SnGeTe2 in R-3m, No. 166 | r2SCAN+rVV10 (remark: has imaginary modes; without LO-TO splitting) | highest optical phonon frequency at Γ: 144 cm⁻¹
SrAgRu2O8 in C2/m, No. 12 | DFT-r2SCAN (remark: has imaginary modes; without LO-TO splitting) | highest optical phonon frequency at Γ: 855 cm⁻¹
disodium tetratellurite in P-1, No. 2 | DFT-r2SCAN (remark: without LO-TO splitting) | highest optical phonon frequency at Γ: 820 cm⁻¹
Ba2LaNbO6 in C2/m, No. 12 | DFT-r2SCAN (remark: without LO-TO splitting) | highest optical phonon frequency at Γ: 763 cm⁻¹
Ag4ZrS4 in I-42m, No. 121 | DFT-r2SCAN (remark: without LO-TO splitting) | highest optical phonon frequency at Γ: 381 cm⁻¹
zircon (ZrSiO4) | DFT-r2SCAN (remark: without LO-TO splitting) | highest optical phonon frequency at Γ: 1011 cm⁻¹; vs experiment: highest zone-centre phonon = 1008 cm⁻¹ (zircon, tetragonal, Raman spectroscopy)
pyrochlore Nd2Tc2O7 | DFT-r2SCAN (remark: without LO-TO splitting) | highest optical phonon frequency at Γ: 706 cm⁻¹
Ba4Au3Si20 in Pm-3n | DFT-r2SCAN (remark: without LO-TO splitting) | highest optical phonon frequency at Γ: 428 cm⁻¹
Rb3(CO3)F in R-3c, No. 167 | DFT-r2SCAN (remark: without LO-TO splitting) | highest optical phonon frequency at Γ: 1396 cm⁻¹
NaTiVS4 in Cm, No. 8 | DFT-r2SCAN (remark: without LO-TO splitting) | highest optical phonon frequency at Γ: 400 cm⁻¹
TlUS3 in Pm-3m | r2SCAN+rVV10 (remark: has imaginary modes; without LO-TO splitting) | highest optical phonon frequency at Γ: 301 cm⁻¹
LaNbVO6 in C2, No. 5 | r2SCAN+U (remark: has imaginary modes; without LO-TO splitting) | highest optical phonon frequency at Γ: 735 cm⁻¹
Sc3TiO6 in P-1, No. 2 | r2SCAN+U (remark: has imaginary modes; without LO-TO splitting) | highest optical phonon frequency at Γ: 692 cm⁻¹
α-hafnium oxyphosphate | DFT-r2SCAN (remark: without LO-TO splitting) | highest optical phonon frequency at Γ: 1154 cm⁻¹
AuAsO2 in C2, No. 5 | r2SCAN+rVV10 (remark: without LO-TO splitting) | highest optical phonon frequency at Γ: 836 cm⁻¹
Sr2NbVO6 in I4/m | r2SCAN+U (remark: without LO-TO splitting) | highest optical phonon frequency at Γ: 805 cm⁻¹